Simulation summary

- NbZrS₂Te₂ in Cm, no. 8: HSE06+D3(BJ) ΔH_f -1.1 eV per atom
- Te4Sb3AsBr4 in Cm, on the lattice of Te4Sb3AsI4: HSE06+D3(BJ) theoretical direct band gap 1.160 eV
- Ni3Sn-type LaAl₃ in P6₃/mmc, no. 194: r2SCAN meta-GGA V/N 22 Å³ per atom
- In₂Ga₂S₃Se in P3m1, no. 156, external pressure of 3 GPa: rVV10 (remark: without LO-TO splitting) highest optical phonon frequency at Γ 326 cm^-1
- In₄AuCu in I422, no. 97: DFT (PBEsol) lowest q = 0 optical phonon frequency ν_opt (minus sign if imaginary) 56.09 cm^-1
- Mg4AgAl in I422: PET-OMAD-S (machine-learned potential) single-crystal elastic constant C44 24.50 GPa, ν_VRH 0.335, longitudinal wave velocity of the polycrystalline aggregate 4.895 km/s, aggregate shear-wave velocity V_S 2.438 km/s, Debye temperature Θ_D from the average sound velocity 297.8 K
- TaCrMn in Imma, no. 74: WC magnetic moment per atom 0.3 μ_B/atom
- In₅Ga₂As₃Sb₄ in R3m, no. 160: r2SCAN meta-GGA lattice parameter along the a axis 4.418 Å, unit-cell edge length c 75.97 Å, density ρ 5.529 g/cm³, mean NN distance 2.660 Å
- AlB2-type TaB₂: r2SCAN meta-GGA mean density of states in a window of roughly ±0.2 eV centred on E_F 0.337 states/eV per atom, mean Fermi velocity ⟨v_F⟩ 8.952 10⁵ m/s
- Ag3TaS3Se in R3m: rMS-RPBEl theoretical direct band gap 2.359 eV
- BaSi2 in P4332: SG4 V/N 24 Å³ per atom [expt.: BaSi2 (P-3m1): volume = 25.20 Å³/atom (diffraction)]
- GaAl2B2P5 in R3m: DFT (PBEsol) V/N 17 Å³ per atom